Simulation summary

## ZrO2 (P42/nmc), +3% biaxial strain in the (001) plane
GGA-PBE results
lattice strain perpendicular to the (001) planes: -1.027 %

## Al4As3Sb (Pmm2), on the lattice of Ga4As3Sb
GGA-PBEsol results
remark: doubtful
hole conductivity effective mass (directional harmonic mean): 0.356 mₑ

## zinc-blende GaP (F-43m)
GGA-PBEsol results
theoretical band gap: 1.5 eV
experiment: band gap 2.25 eV (zincblende, 300 K)

## fcc Pt
GGA-PBEsol results
elastic stiffness coefficient c44: 78.11 GPa
experiment: C44 77 GPa (extrapolated to 0 K)

## In3GaSe3S (P3m1), +1.5% biaxial strain in the (0001) plane, other dimensions held
PBE+D3(BJ) results
strain energy E_s: 3.389 meV per atom
average in-plane stress (tensile positive): 1.318 GPa

## cubic TiSrO3 (Pm-3m, #221)
GGA-PBE results
density: 4.972 g/cc
average nearest-neighbor distance: 2.135 Å
a-axis lattice constant: 3.942 Å
avg. NN distance at the Sr site (12 neighbors): 2.788 Å
experiment: density 5.116 g/cm³ (perovskite, cubic, 298 K, X-ray), a = 3.904 Å (cubic perovskite, 300 K, X-ray diffraction)

## rhombohedral GeTe
HSE06@PBE results
theoretical band gap: 0.6 eV
experiment: band gap 0.6 eV (distorted rock salt)

## Pt3CoSi4 (Pm, #6), +3% shear strain between [010] and [001]
GGA-PBEsol results
average nearest-neighbor distance: 2.343 Å
smallest first-neighbour distance of cobalt: 2.287 Å
d_max from Co to its first coordination shell: 2.902 Å

## ordered NiGe0.25Si0.75 (Pm, #6), +3.38% shear strain between [001] and [100]
GGA-PBE results
average DOS within approximately ±0.2 eV of the Fermi level: 0.299 states/eV per atom
strain energy E_s: 5.616 meV per atom
shear stress σ_s: 4.195 GPa

## CaZn3O4 (Amm2)
MACE-MPA-0 (machine-learned potential) results
bulk modulus B_0: 106 GPa

## FeCo (R-3m, #166)
AM05 results
average DOS within approximately ±0.2 eV of the Fermi level: 1.286 states/eV per atom
average Fermi velocity: 2.653 10⁵ m/s
spin polarisation near the Fermi level: -36.57 %
highest spin magnetic moment among all atomic sites: 2.337 μB
experiment: FeCo (CuZn type, Pm-3m): ordered moment 3 μB (for Fe, ordered state)

## VTiGe4 (F222, #22), +1.6% uniaxial strain along [100]
rev-vdW-DF2 results
average DOS within approximately ±0.2 eV of the Fermi level: 0.472 states/eV per atom